First-principles data

NaLuS2 (sodium lutetium sulfide) (P-3m1)
functional: DFT-r2SCAN
bulk modulus: 51 GPa

TaCo3B2 (tantalum cobalt boride) (P6/mmm)
functional: DFT-r2SCAN
calculated band gap: 0.00 eV

K2Li3FeO4 (potassium lithium iron oxide) (P21/c)
functional: DFT-r2SCAN
density: 2.94 g/cm³
energy above competing phases: -10 meV/atom
cohesive energy: 4.09 eV/atom

AgBiSe2 (silver bismuth selenide) (P21/m)
functional: DFT-HSE06
calculated band gap: 0.96 eV
expt.: AgBiSe2 (P-3m1): band gap 0.6 eV (at an unstated temperature)

NpO3 (neptunium oxide) (R-3m)
functional: DFT-r2SCAN
formation energy: -2.23 eV/atom

Li4SeO5 (I4)
functional: DFT-r2SCAN
volume: 8.8 Å³/atom

SrCoO2 (strontium cobalt oxide) (I-42d)
functional: r²SCAN+U+rVV10
magnetic moment: 0.00 μB/atom

SrLuCuS3 (strontium lutetium copper sulfide) (Cmcm)
functional: r²SCAN+rVV10
calculated band gap: 1.51 eV